Simulation summary

Crystal; Symmetry; System; experiment; Method; Remark; Result
MnCoGe; Pnma; (001) surface, 10.5 Å film; -; PBEsol; -; electron work function 4.49 eV
Nb4Ag3AuIn4; Imm2; -; -; PET-OMat-S (machine-learned potential); -; E_form 0.14 eV atom⁻¹
CdCu2SiS4; No. 31; -; band gap 2.45 eV (wurtz-stannite, 300 K, indirect); HSE12s; -; theoretical E_gap 2.58 eV
TaTiAlO6; No. 102; (100) slab, 9.2 Å thick film; -; TASK; -; electron affinity 4.63 eV
RhCo2Ni; I4/mmm; (100) surface, 7.1 Å film; -; SevenNet-l3i5 (machine-learned potential); -; surface energy 2.61 J m-2
ferroelectric KDP (monopotassium phosphate); -; substitutional germanium impurity at the phosphorus site, 1 out of 4; undoped KH2PO4 (tetragonal paraelectric, I-42d): band gap 7.6 eV; r²SCAN; -; "theoretical largest eigenvalue gap in the neighborhood of the Fermi level 4.832 eV; theoretical occupied-unoccupied gap 0.564 eV"
InTe; Fm-3m; I substituting for Te, 1 in 16; -; r²SCAN; -; "lattice constant a 6.265 angstrom; mean dopant-site bond length (CN = 6) 3.251 angstrom; lattice volume change on a per-atom basis 1.652 %"
ordered In0.6Al0.4As0.2Sb0.8; No. 5; (100) slab, 9.9 Å thick film; -; HISS; -; valence band maximum below the vacuum level 5.33 eV
Cd3SbClI2; No. 6; substitutional selenium impurity at the iodine site (2-fold site), 1 out of 8; -; HSE06; doubtful; substitutional energy 1.38 eV
CoMgAs; No. 62; (110) slab, 10.1 Å thick film; -; r²SCAN; doubtful; electron work function 3.97 eV
NiAs-type AlAs; P63/mmc; Pb substituting for Al, 1 in 18; -; PBEsol; -; substitutional energy 1.72 eV
Mo3CsS3; No. 176; (10-10) slab, 8.0 Å thick film; -; r²SCAN; -; surface energy 0.18 J m-2
GaCo2Ir; No. 216; -; -; HSE06; -; theoretical E_gap 0.00 eV
ordered PbS0.5Se0.5; -; freestanding sheet; -; GLLB-SC; -; hole effective mass (harmonic mean over directions) 0.305 mₑ
ordered Hf0.5Zr2.5Ru2; No. 123; (110) slab, 6.9 Å thick film; -; PBEsol; -; surface energy 2.14 J m-2
Mg15Sb; P-6m2; Ag substituting for Mg (site 2 of 5), 1 in 45; -; mBEEF; doubtful: it includes the strain energy of another functional's geometry; substitutional energy -0.61 eV